- β-GaS [P63/mmc], sheet, 2 layers: r²SCAN+D3(BJ) valence band maximum below the vacuum level 6.26 eV [experimental value: GaS (P63/mmc): ionisation energy = 6.5 eV (ultraviolet photoemission in ultrahigh vacuum)]
- hafnium(IV) chloride (HfCl4) [P2/c, No. 13]: vdW-DF-cx (remark: doubtful: it includes the strain energy of another functional's geometry) E_f -2.01 eV/atom [experimental value: formation enthalpy = -2.056 eV/atom (298 K)]
- WAsBr [P6_3mc, No. 186], sheet, 3 monolayers: r²SCAN+D3(BJ) cleavage energy 0.84 J/m2
- GaTe, sheet: PBEsol CBM depth below vacuum 3.83 eV
- (100)-oriented Ti2SiGe surface [C2/m, No. 12], 8.7 Å thick film: LDA (remark: doubtful: it includes the strain energy of another functional's geometry) surface formation energy 1.38 J/m2
- SnPbSeTe [R3m, No. 160], Br substitutional on Te (Br_Te), 1 of 7 replaced: PBE (remark: doubtful: it includes the strain energy of another functional's geometry) substitution energy -0.92 eV
- wurtzite magnesium monoxide: MACE-MPA-0+D3(BJ) (machine-learned potential) cell volume per atom 11.8 Å³/atom [experimental value: MgO (Fm-3m): volume = 9.44 Å³/atom (diffraction)]
- Ga4Se3S [Cm, No. 8], sheet, 2 monolayers: rVV10 (remark: doubtful) CBM depth below vacuum 4.38 eV
- laitakarite (Bi4Se3), neutral vacant Se site (Va_Se) (3-fold site), 28-atom cell, Se-rich growth conditions: LDA E_f 1.88 eV
- calcium cobalt phosphide CaCo2P2 [I4/mmm, No. 139]: PBE net spin moment 0.23 μB per atom
- (10-10)-oriented SiGe surface [P6_3mc, No. 186], film thickness: 10.2 Å, termination: H: PBEsol CBM depth below vacuum 3.76 eV
- Li3NaC2O6 [C2/m, No. 12]: r²SCAN (remark: doubtful: it includes the strain energy of another functional's geometry) E_f -1.89 eV/atom
- tantalum vanadium boride Ta2VB6 [R-3m, No. 166]: r²SCAN density of states within about 0.4 eV of the Fermi energy 0.384 states/eV per atom
- intermetallic W12TaMo [P-1, No. 2]: GFN1-xTB (tight binding) Hill-averaged shear modulus GH 144.8 GPa, isotropic Young's modulus in the Voigt–Reuss–Hill (VRH) scheme 372.9 GPa, maximum zone-centre vibrational frequency of the computational cell 242.5 cm-1, W6Mo–W6Ta mixing energy (C2/m endmembers as reference) -140.0 meV atom⁻¹, VRH Poisson's ratio 0.287, polycrystalline longitudinal sound velocity 5.263 km/s
- tin(IV) oxide (SnO2) [I4/m, No. 87], neutral vacant Sn site (Va_Sn), 36-atom cell, O-rich growth conditions: PBEsol E_f 6.94 eV
- BiSb3SeTe5, P substituting for Te (site 1 of 5) in a sheet, 20% P: PBEsol (remark: doubtful) electron work function 5.11 eV
- lithium magnesium hydride LiMgH3 [R3c, No. 161], (11-20) face, 7.4 Å thick film: PBE+D3 valence band maximum below the vacuum level 5.55 eV
- nickel trialuminide (NiAl3) [R-3m, No. 166], (11-20) face, 8.4 Å thick film: PBEsol surface formation energy 1.42 J/m2
- SiGe3 [P-6m2, No. 187], neutral vacant Ge site (Va_Ge) (site 1 of 3), 32-atom supercell: PW91 theoretical energy of the lowest unoccupied state relative to the highest occupied state 0.000 eV
- (100)-oriented Cu2Sb-type manganese aluminum germanide surface [P4/nmm, No. 129], 3.9 Å thick film: PBEsol surface formation energy 1.62 J/m2
- sodium lithium sulfide Na3LiS4 [P-6m2, No. 187], (11-20) face, 8.6 Å thick film: vdW-DF theoretical Eg 1.43 eV
- (001)-oriented fcc gold surface, 14.6 Å thick film: PBE surface formation energy 0.86 J/m2 [experimental value: Au (fcc, Fm-3m): mean surface energy = 1.4 J/m²]
- AlB2-type YB2 [P6/mmm], (11-20) surface, 6.5 Å film: PBEsol density of states within about 0.2 eV of the Fermi energy 0.578 states/eV per atom
- hexagonal zinc monoselenide, neutral interstitial H (H_i), 36-atom supercell: PBEsol total spin moment per cell 1 μB, largest on-site spin moment 0.152 μB
- L10 MnPt: PBEsol (remark: not the ground state) a 2.865 angstrom, c-axis length 3.508 angstrom [experimental value: a = 2.726, c = 3.712 Å (diffraction)]
- scandium orthotantalate (ScTaO4) [I-4m2, No. 119]: r²SCAN theoretical Eg 3.21 eV
- lutetium cobalt ruthenium boride Lu2CoRu5B4 [Cmmm, No. 65]: MACE-MPA-0 (machine-learned potential) bulk modulus B0 207 GPa
- intermetallic TiLi [P4/nmm, No. 129]: PW91 density of states within about 0.4 eV of the Fermi energy 0.772 states/eV per atom
- Cs2HgF4 [I4/mmm], S substituting for F (next to 1 Hg), under -1.5% of biaxial strain in the (001) plane (on the ordered crystal's own axes), 1 in 20: LDA substitution energy 4.47 eV
- 3C-metallic silver, neutral vacancy (Va_Ag), 27-atom supercell: PBEsol (remark: doubtful) density of states within about 0.4 eV of the Fermi energy 0.249 states/eV per atom
- TlGaTe2 [I4/mcm]: PBE cell volume per atom 32.1 Å³/atom [experimental value: volume = 30.48 Å³/atom (diffraction)]
- Sr2CuO2I2 [I4/mmm], sheet, 3 layers: PBE+D3(BJ) cleavage energy 0.34 J/m2